{"compound": "NbIrSi", "space_group": "Pnma", "method": "HSE", "V/N [Å³/atom]": 14.6, "measured": "volume = 14.76 Å³/atom (diffraction)"}
{"compound": "Pt2Ni3Sn4", "space_group": "P3m1", "method": "LDA", "V/N [Å³/atom]": 16.8}
{"compound": "FeIr3", "space_group": "I4/mmm", "method": "r2SCAN+rVV10", "V/N [Å³/atom]": 13.7}
{"compound": "Ti4MoSi3", "space_group": "Cmmm", "system": "under 2 GPa pressure", "method": "GGA-PBEsol", "V/N [Å³/atom]": 14.3}
{"compound": "Al2GeSe", "space_group": "I-42d", "method": "HSE", "V/N [Å³/atom]": 23.7}
{"compound": "La2Sn2O7 pyrochlore", "system": "uniaxial strain ∥ [110]: +3%", "method": "HSE", "V/N [Å³/atom]": 14.1}
{"compound": "C8H6S2", "space_group": "P21/c", "method": "HSE06+D3(BJ)", "V/N [Å³/atom]": 11.5, "measured": "volume = 11.85 Å³/atom (173 K, diffraction)"}
{"compound": "LiPtSn", "space_group": "F-43m", "method": "SCAN+rVV10", "V/N [Å³/atom]": 18.8}
{"compound": "Sr2Al2Se5", "space_group": "Ima2", "method": "GGA-PBEsol", "V/N [Å³/atom]": 26.0}
{"compound": "TaWMoCo5", "space_group": "Amm2", "method": "GGA-PBEsol", "V/N [Å³/atom]": 12.2}
{"compound": "Ta2TiMoSi4", "space_group": "Pmm2", "system": "+0.5% uniaxial strain along [010]", "method": "HISS", "V/N [Å³/atom]": 15.0}
{"compound": "PtPd2Ni4", "space_group": "R3m", "system": "no spin", "method": "GGA-PBEsol", "V/N [Å³/atom]": 12.4}
{"compound": "Cu2CdZrTe4", "space_group": "Aem2", "method": "r2SCAN+SOC", "V/N [Å³/atom]": 30.3}
{"compound": "Au4AgSn", "space_group": "Cmmm", "method": "r²SCAN", "V/N [Å³/atom]": 18.6}
{"compound": "V3Ga3Al2", "space_group": "Pmmm", "method": "HSE", "V/N [Å³/atom]": 14.1}
{"compound": "CsCdCoH6", "space_group": "P312", "method": "HSE", "V/N [Å³/atom]": 13.9}
{"compound": "In5P2Bi2Sb", "space_group": "C2", "system": "under biaxial strain of +1.5% in the (001) plane", "method": "PET-OMAD-S (machine-learned potential)", "V/N [Å³/atom]": 32.0}
{"compound": "ScMn3Ag12", "space_group": "P4/mmm", "method": "MACE-MPA-0 (machine-learned potential)", "remark": "not the ground state", "V/N [Å³/atom]": 17.8}
{"compound": "Pb4Hg2SeTe5", "space_group": "Cm", "method": "MACE-MPA-0 (machine-learned potential)", "V/N [Å³/atom]": 39.2}
{"compound": "LaPt2Ge2", "space_group": "P4/nmm", "method": "GGA-PBEsol", "V/N [Å³/atom]": 19.1}
{"compound": "FeCo2PdNi4", "space_group": "P-4m2", "method": "SevenNet-l3i5 (machine-learned potential)", "V/N [Å³/atom]": 11.5}
{"compound": "CuFeBr2I2", "space_group": "P1", "method": "GGA-PBEsol", "V/N [Å³/atom]": 31.3}
{"compound": "AgF2", "space_group": "Immm", "method": "rev-vdW-DF2", "V/N [Å³/atom]": 14.4, "measured": "AgF2 (Pbca): volume = 13.59 Å³/atom (diffraction)"}
{"compound": "Cu2CdGeS4", "space_group": "Pmn21", "system": "under 12 GPa pressure", "method": "r²SCAN", "V/N [Å³/atom]": 17.6, "measured": "Cu2CdGeS4 (Pmn21) at ambient pressure: volume = 19.85 Å³/atom (diffraction)"}
{"compound": "Zr2S2TeSe", "space_group": "Pmc21", "method": "rev-vdW-DF2", "V/N [Å³/atom]": 25.7}
{"compound": "NiAg6", "space_group": "I4/mmm", "method": "GGA-PBEsol", "V/N [Å³/atom]": 15.7}
{"compound": "MgCd2Sn2Se5", "space_group": "R3m", "system": "R3m atomic arrangement with 20% mixed pairs", "method": "PET-OMAD-S (machine-learned potential)", "V/N [Å³/atom]": 23.5}
{"compound": "Ba4Cu", "space_group": "Fdd2", "method": "r²SCAN", "V/N [Å³/atom]": 55.4}
{"compound": "CaAu4Sn", "space_group": "F-43m", "method": "revTPSS", "V/N [Å³/atom]": 20.2}
{"compound": "CsNaTlBi", "space_group": "R3m", "method": "r²SCAN", "V/N [Å³/atom]": 42.1}
{"compound": "CuInSn6", "space_group": "R-3", "method": "SG4", "V/N [Å³/atom]": 24.9}
{"compound": "MgPbSe2", "space_group": "P4/mmm", "method": "GGA-PBEsol", "V/N [Å³/atom]": 25.0}